Simulation summary

With DFT (PBEsol), we obtain for AgAlS2 [Pna21] (+3% uniaxial strain along [001], other dimensions held) a me* of 0.20 m_0. With HSE06 hybrid DFT, we obtain for ScPd2Sb [Fm-3m] a heat of formation of -1.07 eV/atom. With AFQMC, we obtain for MgO [Pm-3m] a bulk elastic modulus of 166 GPa. Measurements on MgO (halite, Fm-3m) find a bulk modulus of 162 GPa. Calculations on CoIrNi4Zn2C2 [I4/mmm] with DFT (PBEsol) yield a heat of formation of -0.06 eV/atom. With DFT-LDA, we obtain for Ba3SrMn2O6 [C2] an average DOS within approximately ±0.4 eV of the Fermi level of 0.193 states/eV per atom, a spin polarization P close to the Fermi level of -29.46 % and a maximum site-projected spin moment of 3.149 μ_B. Calculations on TiPt2Al5 [I4/mmm] (-1.2% uniaxial strain along [100]) with r2SCAN meta-GGA yield a V/N of 15.0 Å³ per atom. Calculations on Au2InGa2 [P63/mmc] (+1% uniaxial strain along [0001]) with r2SCAN meta-GGA yield an average transverse strain of -0.337 %. With r2SCAN meta-GGA, we obtain for chalcopyrite CuAlSe2 a V/N of 21.6 Å³ per atom. Experimentally, CuAlSe2 (I-42d) has a volume of 21.54 Å³/atom (diffraction). With rigid-ion Morse (force field), we obtain for GeSi2O6 [C222] (+0.8% biaxial strain in the (001) plane) a strain energy per atom of 0.774 meV/atom and an average in-plane stress (σxx + σyy)/2 (tensile > 0) of 1.037 GPa. Calculations on MoPt7 [P-6m2] with HISS yield a C33 of 387.4 GPa, a C44 of 38.92 GPa, a Poisson's ratio (Hill) of 0.391, a longitudinal wave velocity of the polycrystalline aggregate of 4.377 km/s, a transverse acoustic velocity vT in polycrystalline form of 1.853 km/s and a Debye temperature from elastic wave velocities of 253.0 K. Calculations on W2Co2NiRh [C2] (-1.6% biaxial strain in the (001) plane) with DFT (PBEsol) yield a V/N of 12.3 Å³ per atom. Calculations on BaNi2Ga5 [Immm] with SevenNet-l3i5 (machine-learned potential) yield a V/N of 18.7 Å³ per atom. With r2SCAN meta-GGA, we obtain for MnIr4Ge6 [I-42m] (on the lattice of MnCo4Ge6) an average DOS within approximately ±0.4 eV of the Fermi level of 0.185 states/eV per atom, a spin polarization P close to the Fermi level of -20.50 %, a Hill-averaged shear modulus GH of 94.57 GPa, a Hill-averaged Young's modulus of 261.3 GPa, a C11 of 523.8 GPa and a C12 of 306.5 GPa. With DFT-LDA, we obtain for Ni5GaAs [P4/mmm] an average DOS within approximately ±0.2 eV of the Fermi level of 0.211 states/eV per atom. Calculations on Cs4Mg2Cd2Sb3P [Fmm2] (at 1.5 GPa) with HSE06 hybrid DFT yield a V/N of 33.0 Å³ per atom. Calculations on Sc6Se5 [C2/m] with PET-MAD-S 1.6 (machine-learned potential) yield a heat of formation of -1.64 eV/atom. With HSE06 hybrid DFT, we obtain for Be2HgZnTeSe3 [Cm] (+0.8% biaxial strain in the (001) plane) a computed bandgap of 1.47 eV. Calculations on GaAlS3 [Cmc21] with r2SCAN+D3(BJ) yield a computed bandgap of 2.93 eV. Calculations on Cd2Pb3SnS6 [P3m1] with TM (remark: doubtful: it includes the strain energy of another functional's geometry) yield a heat of formation of -0.57 eV/atom. Calculations on La4SbP2Se [P2/m] with r2SCAN meta-GGA yield a V/N of 29.8 Å³ per atom. Calculations on Cd2ZnSSe2 [Cmc21] with Stillinger-Weber (force field) yield a V/N of 24.9 Å³ per atom. With EAM (force field), we obtain for TiAl7 [Fm-3m] a lowest zone-centre optic mode frequency (negative when imaginary) of 121.3 cm⁻¹. With r2SCAN meta-GGA, we obtain for orthorhombic tridymite (SiO2) [C2221] (+5.4% shear strain between [001] and [100]) (remark: doubtful) a mh* (harmonic average over directions) of 2.518 m_0. Calculations on Zr2NbB4 [Immm] with DFT (PBEsol) yield a heat of formation of -0.84 eV/atom. With DFT (PBEsol), we obtain for NaLuRhSb [P-42m] a highest Γ-point phonon frequency of the simulation cell of 277.4 cm⁻¹ and an energy relative to the F-43m ordering of 143.7 meV/atom. Calculations on Ba3Ge2Si2 [Immm] (+2.25% biaxial strain in the (001) plane) with PET-OMAD-S (machine-learned potential) yield a strain energy per atom of 6.108 meV/atom and an average in-plane stress (σxx + σyy)/2 (tensile > 0) of 1.486 GPa. With r2SCAN meta-GGA, we obtain for BaMn3O4 [Cmmm] a maximum site-projected spin moment of 4.073 μ_B. Calculations on Pt3Ni4Cu [I4/mmm] with HSE06 hybrid DFT yield a total magnetic moment per atom of 0.52 μB/atom. Calculations on Rb4F3Br [Pmmm] with HSE06 hybrid DFT yield a mass density of 3.486 g cm⁻³, an average distance from each atom to its closest neighbor of 2.905 Å, a unit-cell edge length a of 4.188 Å, a lattice parameter b of 6.293 Å, a unit-cell edge length c of 8.655 Å and an average distance from the Rb site to its first coordination shell of 2.983 Å. Calculations on C4H6N4O3S2 [P-1] (-1.5% biaxial strain in the (100) plane) with HSE06+D3(BJ) (remark: doubtful) yield a mh* (harmonic average over directions) of 6.732 m_0. With DFT-LDA, we obtain for AgHfBi2Te4 [P2/m] (at 2 GPa) an average DOS within approximately ±0.2 eV of the Fermi level of 0.810 states/eV per atom. With HSE06 hybrid DFT, we obtain for In3AuAl3Ge2 [P-62m] (+2.4% biaxial strain in the (10-10) plane, other dimensions held) a computed bandgap of 0.00 eV.